Task: estimate the PBEsol result for Mg2Ta2O7 [C2/m].
Answer: calculated smallest direct gap 3.941 eV

Q: What does HSE06+D3 give for HgN3 [P21/c] (under 1.5 GPa)?
A: The calculated smallest direct gap is 3.354 eV.

Task: estimate the PBEsol result for As3N5 [C2/c].
Answer: calculated smallest direct gap 1.657 eV

Task: estimate the HSE06 result for ZnN2 [C2/m] (lattice parameters set to HgN2 values).
Answer: calculated smallest direct gap 1.209 eV

Q: What does HSEsol give for TlVBr6 [F-43m]?
A: The calculated smallest direct gap is 1.206 eV and the median energy of the optical transitions is 2.671 eV.

Q: What does HSE06 give for Ti2RuNiBi2 [I-42d] (lattice parameters set to Zr2RuNiBi2 values)?
A: The calculated smallest direct gap is 0.827 eV, the shear modulus (Hill average) is 40.35 GPa, the Young's modulus (Hill average) is 104.8 GPa, the elastic constant C11 is 151.8 GPa, the elastic constant C12 is 52.68 GPa and the elastic constant C13 is 54.57 GPa.

Q: What does DD-RSH-CAM give for Ni3ZnO7 [R-3] (+2% biaxial strain in the (0001) plane)?
A: The calculated smallest direct gap is 2.862 eV.

Task: estimate the HSE06+D3 result for C2N4O4Te3 [C2/c] (under 6 GPa).
Answer: calculated smallest direct gap 0.609 eV

Task: estimate the MS-B86bl result for Ca3SiO [Imma] (uniaxial [100] strain of -1%).
Answer: calculated smallest direct gap 0.479 eV
In experiments on unstrained Ca3SiO (Imma), the band gap is 0.87 eV (powder, diffuse reflectance).

Task: estimate the evGW0@r²SCAN result for KPH [P1] (+3% axial strain along [100] at fixed cross-section).
Answer: calculated smallest direct gap 4.157 eV

Task: estimate the PBEsol result for Si2N2O [Cmc21] (under +3.6% shear between [100] and [001]).
Answer: calculated smallest direct gap 4.906 eV

Task: estimate the GW (G₀W₀@PBE) result for YSc2InN4 [P2/m].
Answer: calculated smallest direct gap 1.528 eV

Q: What does GW (G₀W₀@LDA) give for K3SF [Pm-3m]?
A: The calculated smallest direct gap is 4.299 eV.

Task: estimate the HSE06+D3 result for H8TiN2F6 [P-3m1] (under 1 GPa).
Answer: calculated smallest direct gap 7.213 eV and median energy of the optical transitions 14.78 eV

Q: What does HSE06 give for YScRh2Te2 [P-4m2]?
A: The calculated smallest direct gap is 0.917 eV.

Task: estimate the PBE0 result for Lu2OS2 [P21/c].
Answer: calculated smallest direct gap 4.652 eV